| compound | space group | case | theory | remark | result | experiment |
|---|---|---|---|---|---|---|
| MoN | I4/mmm | - | r2SCAN+rVV10 | - | density of states within about 0.2 eV of the Fermi level 0.468 states/eV per atom | - |
| ordered Hf0.5Zr0.5B | P4/mmm | - | PBE | - | density of states within about 0.2 eV of the Fermi level 0.577 states/eV per atom; mean Fermi velocity 6.388 10⁵ m/s; Drude plasma energy (mean over directions) 6.810 eV; Drude plasma energy (in the basal plane) 6.819 eV; Drude plasma energy (along c) 6.792 eV; resistivity times mean free path, ρλ (mean over directions) 7.220 10⁻¹⁶ Ω m² | - |
| NiAl2 | I4/mmm | - | PBE | - | density of states within about 0.2 eV of the Fermi level 0.271 states/eV per atom; mean Fermi velocity 7.828 10⁵ m/s | - |
| V2Se3S | - | sheet | PBE | - | density of states within about 0.2 eV of the Fermi level 0.473 states/eV per atom; spin polarisation near the Fermi level -12.29 %; largest spin moment on one atom 0.808 μB | - |
| YPbPO | P4/mmm | - | PBEsol | - | density of states within about 0.2 eV of the Fermi level 0.205 states/eV per atom; mean Fermi velocity 5.512 10⁵ m/s | - |
| Ni2Co3Al5 | P-6m2 | on the lattice of Ru2Co3Al5 | PBE | - | density of states within about 0.2 eV of the Fermi level 0.913 states/eV per atom; spin polarisation near the Fermi level -57.54 %; largest spin moment on one atom 1.821 μB | - |
| ZrSnTe | P4/nmm | - | LDA | doubtful | density of states within about 0.2 eV of the Fermi level 0.247 states/eV per atom | - |
| TiTaGe2 | Pmm2 | - | PBE | - | density of states within about 0.2 eV of the Fermi level 0.447 states/eV per atom; mean Fermi velocity 5.775 10⁵ m/s | - |
| LaVO3 | R-3c | under +3% shear between [11-20] and [1-100] | AM05 | - | density of states within about 0.2 eV of the Fermi level 0.545 states/eV per atom; spin polarisation near the Fermi level 88.09 %; largest spin moment on one atom 1.657 μB | unstrained LaVO3 (Pnma): ordered moment 1.3 μB (for V, roughly, by neutron scattering) |
| Ru7Rh3 | P3m1 | +1% isotropic strain within the (10-10) plane | PBEsol | - | density of states within about 0.2 eV of the Fermi level 0.977 states/eV per atom; energy relative to the unstrained cell 5.203 meV/atom; mean in-plane stress, positive in tension 6.311 GPa | - |
| ReSTe | P-6m2 | - | TPSS | - | density of states within about 0.2 eV of the Fermi level 0.859 states/eV per atom | - |
| Pb3C2Ge | P3m1 | - | r2SCAN | - | density of states within about 0.2 eV of the Fermi level 0.207 states/eV per atom | - |
| Ta3Zr3Sb2 | Pmm2 | - | WC | - | density of states within about 0.2 eV of the Fermi level 1.185 states/eV per atom | - |
| MoReC2Te2 | P2/m | in the MoReC2Se2 lattice | r2SCAN+rVV10 | - | density of states within about 0.2 eV of the Fermi level 0.315 states/eV per atom | - |
| RuCoSi4 | P4/mmm | at p = 4 GPa | PBEsol | - | density of states within about 0.2 eV of the Fermi level 0.399 states/eV per atom | - |
| Li2Sn2C3 | R3m | +0.8% isotropic strain within the (0001) plane | PBE+D3 | - | density of states within about 0.2 eV of the Fermi level 0.338 states/eV per atom | - |
| Ni4N | P-43m | - | PBE | doubtful | density of states within about 0.2 eV of the Fermi level 0.914 states/eV per atom | - |
| ZrN | P63/mmc | - | revPBE | - | density of states within about 0.2 eV of the Fermi level 0.264 states/eV per atom | - |
| Fe2Pt3Ni3 | P-4m2 | (001) in-plane biaxial strain of -3%, no out-of-plane cell relaxation | PBE | - | density of states within about 0.2 eV of the Fermi level 0.796 states/eV per atom; spin polarisation near the Fermi level -55.16 %; largest spin moment on one atom 3.046 μB | - |
| ordered Ti0.5Zr0.5BiBr | - | nanosheet | MS2 | doubtful | density of states within about 0.2 eV of the Fermi level 0.441 states/eV per atom | - |
| TaWMo2As4 | P-6m2 | - | LDA (VWN) | - | density of states within about 0.2 eV of the Fermi level 1.047 states/eV per atom | - |
| ThAu | Cmcm | - | AM05 | - | density of states within about 0.2 eV of the Fermi level 1.033 states/eV per atom; mean Fermi velocity 3.324 10⁵ m/s | - |
| Pd6GeSi2 | P-62m | uniaxial strain ∥ [11-20]: +0.5% | LAK | - | density of states within about 0.2 eV of the Fermi level 0.242 states/eV per atom | - |
| TaRuPtCo | Pmmm | at p = 7.5 GPa | vdW-DF-cx | - | density of states within about 0.2 eV of the Fermi level 0.665 states/eV per atom; mean Fermi velocity 3.896 10⁵ m/s | - |